Experimentally, GaAlO3 (alloy, R-3c) has a band gap of 6.45 eV (film, XPS energy-loss onset). GaAlO3 (P1) was studied in HSE06@PBE, where its computed largest spacing between adjacent energy levels near the Fermi level equals 4.764 eV and its computed energy gap between occupied and unoccupied states equals 4.764 eV.
Within r2SCAN, ZrPdSn (F-43m) is found to have a computed largest spacing between adjacent energy levels near the Fermi level of 0.563 eV and a computed energy gap between occupied and unoccupied states of 0.563 eV.
Within r2SCAN+D3(BJ)-ATM, a neutral Ga vacancy (site 1 of 3) in GaAlN2 (Cm) (supercell of 36 atoms) is found to have a computed largest spacing between adjacent energy levels near the Fermi level of 2.140 eV and a computed energy gap between occupied and unoccupied states of 0.440 eV.
A neutral In vacancy (next to 4 P) in In6P5As (C222) (24-atom cell) was studied in PBEsol0 (remark: doubtful: a missing or small moment may come from starting with too little spin, or none), where its computed largest spacing between adjacent energy levels near the Fermi level equals 0.856 eV, its computed energy gap between occupied and unoccupied states equals 0.000 eV, its M_tot per cell equals 0.000 Bohr magnetons and its largest atomic spin magnetic moment equals 0.000 Bohr magnetons.
A neutral native Ga interstitial in In2GaN3 (P3m1) (supercell of 36 atoms) was studied in HSE06 (remark: doubtful), where its computed largest spacing between adjacent energy levels near the Fermi level equals 1.135 eV, its M_tot per cell equals 0.498 Bohr magnetons and its largest atomic spin magnetic moment equals 0.075 Bohr magnetons.
HfZrGe2O8 (I-4) was studied in PBEsol, where its computed largest spacing between adjacent energy levels near the Fermi level equals 3.847 eV and its computed energy gap between occupied and unoccupied states equals 3.847 eV.
Sc substituting for Ti in Sr2ZrTiO6 (I4/m) (1 in 4) was studied in PBE, where its computed largest spacing between adjacent energy levels near the Fermi level equals 2.699 eV and its computed energy gap between occupied and unoccupied states equals 0.000 eV.
Si substituting for Hf (site 1 of 2) in Hf3ZrO8 (Amm2) (1 in 6) was studied in vdW-DF-C09, where its computed largest spacing between adjacent energy levels near the Fermi level equals 3.741 eV and its computed energy gap between occupied and unoccupied states equals 3.741 eV.
As measured, undoped AlAs (zinc blende, F-43m) has a band gap of 2.2 eV (300 K). Within HSE06, a neutral As vacancy in aluminium arsenide (I-4m2) ((001)-oriented, in-plane biaxial strain of -1%, supercell size 32 atoms) (remark: doubtful: the moment doesn't fit the electron count, so bands are partly filled on this k-mesh) is found to have a computed largest spacing between adjacent energy levels near the Fermi level of 0.287 eV, a computed energy gap between occupied and unoccupied states of 0.000 eV, a M_tot per cell of 0.738 Bohr magnetons and a largest atomic spin magnetic moment of 0.032 Bohr magnetons.
Sn replacing In in InGa3Se4 (P3m1) (1 of 4 replaced) was studied in PBEsol+D3 (remark: doubtful), where its computed largest spacing between adjacent energy levels near the Fermi level equals 0.266 eV.
Within LDA, MgCd2ZnTe4 (I-4) is found to have a computed largest spacing between adjacent energy levels near the Fermi level of 1.185 eV and a computed energy gap between occupied and unoccupied states of 1.185 eV.
In replacing Zn in a sheet of zinc gallium sulfide (1 of 4 replaced) was studied in PBEsol, where its computed largest spacing between adjacent energy levels near the Fermi level equals 1.267 eV and its computed energy gap between occupied and unoccupied states equals 0.000 eV.
Within r2SCAN, a neutral Cu interstitial defect in CuAu-ordered GaAlAs2 (P-4m2) (supercell of 32 atoms) is found to have a computed largest spacing between adjacent energy levels near the Fermi level of 0.825 eV and a computed energy gap between occupied and unoccupied states of 0.000 eV.
Within r2SCAN0, Bi replacing Pb (site 1 of 3) in Pb3GeSi3C5 (P3m1) (1 of 9 replaced) is found to have a computed largest spacing between adjacent energy levels near the Fermi level of 0.591 eV, a computed energy gap between occupied and unoccupied states of 0.591 eV and a largest atomic spin magnetic moment of 0.119 Bohr magnetons.
Ti replacing In in NaInSe2 (R-3m) (25% Ti doping) was studied in HSEsol (remark: doubtful), where its computed largest spacing between adjacent energy levels near the Fermi level equals 0.706 eV and its M_tot per cell equals 1 Bohr magnetons.
In experiments on undoped GaN (zincblende, F-43m), the band gap is 3.28 eV. A neutral Ga vacancy in zinc-blende gallium(III) nitride (supercell of 32 atoms) was studied in LDA, where its computed largest spacing between adjacent energy levels near the Fermi level equals 1.623 eV and its computed energy gap between occupied and unoccupied states equals 0.122 eV.
Within HSE06@PBE, strontium sulphite (P21/m) is found to have a computed largest spacing between adjacent energy levels near the Fermi level of 5.925 eV and a computed energy gap between occupied and unoccupied states of 5.925 eV.
A neutral O interstitial defect in cubic perovskite caesium calcium fluoride (supercell of 35 atoms) was studied in PBE+D3(BJ) (remark: doubtful), where its computed largest spacing between adjacent energy levels near the Fermi level equals 2.923 eV.
Within LDA, V substituting for Mo in a sheet of MoSe2 (8.33% V) is found to have a computed largest spacing between adjacent energy levels near the Fermi level of 1.388 eV and a computed energy gap between occupied and unoccupied states of 0.000 eV.
Al replacing Ga (site 2 of 3) in InGa3B2P6 (P3m1) (1 of 9 replaced) was studied in HSE06@PBE, where its computed largest spacing between adjacent energy levels near the Fermi level equals 0.917 eV and its computed energy gap between occupied and unoccupied states equals 0.917 eV.
In the lab, WO3 (P21/c) shows a band gap of 2.6 eV. Within SCAN, cubic tungstic oxide is found to have a computed largest spacing between adjacent energy levels near the Fermi level of 0.872 eV and a computed energy gap between occupied and unoccupied states of 0.872 eV.
Within PBEsol, Ga replacing Si in GeSiO4 (Cmmm) (biaxial ε_∥ = +1% on (001) ≡ {001}_tet, doping level 1/4) is found to have a computed largest spacing between adjacent energy levels near the Fermi level of 2.773 eV and a computed energy gap between occupied and unoccupied states of 0.000 eV.
YSc2In2N5 (Cm) was studied in PBE0, where its computed largest spacing between adjacent energy levels near the Fermi level equals 3.033 eV and its computed energy gap between occupied and unoccupied states equals 3.033 eV.
Cd replacing Hg in Hg2ZnTe3 (C2) (1 of 8 replaced) was studied in PBE0@PBE, where its computed largest spacing between adjacent energy levels near the Fermi level equals 1.713 eV and its computed energy gap between occupied and unoccupied states equals 1.713 eV.